First-principles data

In6N3PAs2 in P3m1 | DFT-LDA (remark: doubtful: it includes the strain energy of another functional's geometry) | ΔEf -0.07 eV per atom
La2Rh2PdSn3 in Amm2, +2% biaxial strain in the (001) plane, other dimensions held | SevenNet-l3i5 (machine-learned potential) | E_strained − E_unstrained 9.783 meV atom⁻¹ | average in-plane stress (tensile positive) 3.130 GPa
Rb3AlF6 in I4/m | GW (G0W0@HSE06) | calculated band gap 10.70 eV
Ga2ScB2N5 in R3m, on the lattice of Ga2AlB2N5 | HSE06 hybrid DFT | calculated band gap 3.45 eV
Co5AlSi4 in P4/mmm | OFR2 | mean density of states in a window of roughly ±0.2 eV centred on EF 0.383 states/eV per atom | maximum local spin moment 0.795 μ_B
WV3O8 in P2/m | HSE03 | calculated band gap 0.00 eV
AgNiI4 in C2, +4.5% shear strain between [010] and [100] | GAM | calculated band gap 0.00 eV
CaIrO3 in P6322, +1.5% biaxial strain in the (0001) plane | DFT (PBEsol) (remark: doubtful) | E_strained − E_unstrained 3.456 meV atom⁻¹
BaPbSn2O6 in Pmm2, -4.5% biaxial strain in the (010) plane | r2SCAN meta-GGA | average in-plane stress (tensile positive) -18.38 GPa
Mo3SSe5 in Cm, -1.5% biaxial strain in the (001) plane | HSE06+D3(BJ) | calculated band gap 1.29 eV
ordered Cd0.5Zn0.5Te in Pmm2 | PET-OMat-S (machine-learned potential) | average volume per atom 32.8 Å3/atom
TaNiB in Cmcm, at 2 GPa | BEEF-vdW | mean density of states in a window of roughly ±0.2 eV centred on EF 0.354 states/eV per atom
PrMgPO in R-3m | MACE-MPA-0 (machine-learned potential) | average volume per atom 19.4 Å3/atom
CdHgZn2Te4 in Aem2, Cm order with 62% unlike pairs | HSE06 hybrid DFT | calculated band gap 1.29 eV
ZrTe3 in P4/nmm | r2SCAN meta-GGA (remark: doubtful) | mean density of states in a window of roughly ±0.2 eV centred on EF 0.636 states/eV per atom
ordered ZnSe0.8Te0.2 in Immm | PET-OMat-S (machine-learned potential) | average volume per atom 20.4 Å3/atom
V2Pb in I4/mmm | PET-OMat-S (machine-learned potential) (remark: without LO-TO splitting) | top zone-centre optical mode 263 cm^-1
CaZrSeO6 in P312, -0.8% biaxial strain in the (11-20) plane | HSE06 hybrid DFT | calculated band gap 3.96 eV
Au2Cu3NiSn2 in Amm2 | DFT (PBEsol) | ΔEf -0.03 eV per atom
Nb4CrCuB4 in P4/m | OFR2 | average volume per atom 11.3 Å3/atom
RhPdIn2 in Fm-3m | PET-OMat-S (machine-learned potential) | ΔEf -0.42 eV per atom
B2 ZnY in Pm-3m | rev-vdW-DF2 | average volume per atom 22.3 Å3/atom [experiment: volume 22.90 Å³/atom (diffraction)]
SrTaH7 in P21/m, at 3 GPa | DFT-LDA | calculated band gap 1.12 eV
Nb3Ru4In in R-3m | DFT-LDA (remark: doubtful: it includes the strain energy of another functional's geometry) | ΔEf -0.18 eV per atom